First-principles data

Task: estimate the HSE06 result for Sn₄Cu₂Ni [C2/m].
Answer: heat of formation -0.09 eV per atom

Task: estimate the BEEF-vdW result for NiPt [R3̄m] (spins ferromagnetic) (remark: doubtful: it includes the strain energy of another functional's geometry).
Answer: heat of formation -0.02 eV per atom
Measurements on NiPt (P4/mmm) find a formation enthalpy of -19 kJ/mol (298 K, calorimetry).

Task: estimate the PBEsol result for Bi₂Ba₃S₇ [I4/mmm].
Answer: heat of formation -1.08 eV per atom

Q: What does LDA give for MoSn3S4Se4 [P3m1] (remark: doubtful: it includes the strain energy of another functional's geometry)?
A: The heat of formation is -0.38 eV per atom.

Task: estimate the r2SCAN result for Al₂Ga₅As₅Sb₂ [R3m].
Answer: heat of formation -0.39 eV per atom

Task: estimate the r2SCAN result for Ga₃In₅N₄As₄ [R3m].
Answer: heat of formation -0.08 eV per atom

Task: estimate the PBEsol result for PdCo₅Fe [R3m].
Answer: heat of formation 0.09 eV per atom

Q: What does PET-OMAD-S (machine-learned potential) give for HgMg₃S₄ [P4̄3m]?
A: The heat of formation is -1.11 eV per atom.

Task: estimate the PBEsol result for Zn₃NaKO₄ [Cm].
Answer: heat of formation -1.45 eV per atom

Task: estimate the PBEsol result for WTiNb₂C₄ [P3m1].
Answer: heat of formation -0.06 eV per atom

Q: What does optB88-vdW give for GaInCu₂O₄ [R3̄m] (remark: doubtful: it includes the strain energy of another functional's geometry)?
A: The heat of formation is -1.31 eV per atom.

Q: What does PBEsol give for PdRhCoY₄ [P2/m]?
A: The heat of formation is -0.51 eV per atom.

Task: estimate the r2SCAN result for NbZr2TiN2 [Amm2].
Answer: heat of formation -1.32 eV per atom

Q: What does r2SCAN give for Pb₇Se₅Te₂ [R3m]?
A: The heat of formation is -0.44 eV per atom.

Q: What does PBEsol give for K2NbBr4I2 [I4/mmm]?
A: The heat of formation is -1.30 eV per atom.

Q: What does rSCAN give for In2B3N3P2 [I-4m2]?
A: The heat of formation is -0.05 eV per atom.

Q: What does r2SCAN+SOC give for Sc3HfAg4 [I4/mmm] (I4/mmm order with 42% unlike pairs) (remark: doubtful: it includes the strain energy of another functional's geometry)?
A: The heat of formation is -0.18 eV per atom.

Q: What does PBEsol give for TlK₂CsCl₄ [P2/m]?
A: The heat of formation is -1.72 eV per atom.

Task: estimate the HSE06 result for Au3CuInBi [P3m1] (remark: doubtful: it includes the strain energy of another functional's geometry).
Answer: heat of formation -0.02 eV per atom

Task: estimate the HSE06 result for Bi₅Ti₃In [P6/mmm] (remark: doubtful: it includes the strain energy of another functional's geometry).
Answer: heat of formation -0.16 eV per atom

Task: estimate the PET-MAD-S 1.6 (machine-learned potential) result for Hg₂Pb₂S₃Te [Amm2].
Answer: heat of formation -0.32 eV per atom

Task: estimate the rSCAN result for AlRuBi₂O₆ [R3̄m] (remark: doubtful: it includes the strain energy of another functional's geometry).
Answer: heat of formation -1.62 eV per atom

Q: What does PBEsol give for Mg2Zn3S4Se [Imm2]?
A: The heat of formation is -1.00 eV per atom.

Q: What does PBEsol give for Sr4GeSeBr2 [P2/m]?
A: The heat of formation is -1.57 eV per atom.

Task: estimate the r2SCAN result for SnVHf₂ [P4/mmm].
Answer: heat of formation -0.17 eV per atom

Task: estimate the PBEsol result for Sn6Ge5Si [P3m1].
Answer: heat of formation 0.11 eV per atom

Task: estimate the PBEsol result for PdHf₂Sb₃ [P4̄m2].
Answer: heat of formation -0.53 eV per atom

Q: What does PET-OMat-S (machine-learned potential) give for Fe₄WNbTi₆ [I4/mmm]?
A: The heat of formation is -0.24 eV per atom.

Task: estimate the PBEsol result for SnSi8C [R3m].
Answer: heat of formation 0.28 eV per atom

Task: estimate the SevenNet-l3i5 (machine-learned potential) result for LuZr4TiGe4 [P4/m].
Answer: heat of formation -0.77 eV per atom

Q: What does SevenNet-l3i5 (machine-learned potential) give for Ca₅Te₄Se [C2/m]?
A: The heat of formation is -1.71 eV per atom.

Q: What does PBEsol give for RhBaSeO₆ [P312]?
A: The heat of formation is -1.40 eV per atom.